DFT results

Task: estimate the GGA-PBEsol result for VNbO4 (I-4m2) (spins ferromagnetic).
Answer: atomic volume 11.9 Å^3/atom

Task: estimate the MACE-MPA-0 (machine-learned potential) result for MgSb4Sn2Zn (I-4).
Answer: atomic volume 33.8 Å^3/atom

Q: What does GGA-PBEsol give for HfSnSe4 (R-3m)?
A: The atomic volume is 23.9 Å^3/atom.

As measured, CaF2 (Fm-3m) has a volume of 13.58 Å³/atom (diffraction).
Q: What does PW91 give for CaF2 (Pmc21)?
A: The atomic volume is 14.6 Å^3/atom.

Q: What does EAM (force field) give for Al2Mg (Cmcm)?
A: The atomic volume is 18.5 Å^3/atom.

Task: estimate the MACE-MPA-0 (machine-learned potential) result for Mn2MoO7Sn (Cm) (-2% biaxial strain in the (001) plane) (remark: doubtful: it relaxed to a cell whose proportions differ from the given one's by over 8%).
Answer: atomic volume 14.7 Å^3/atom

Experiment gives unstrained LaAlO3 (Pm-3m) a volume of 11.11 Å³/atom (diffraction).
Q: What does PET-OMat-S (machine-learned potential) give for cubic perovskite lanthanum aluminium oxide (+1% uniaxial strain along [001])?
A: The atomic volume is 11.1 Å^3/atom.

Q: What does GGA-PBEsol give for CoGePtSi (Pm) (+1.5% biaxial strain in the (100) plane)?
A: The atomic volume is 14.0 Å^3/atom.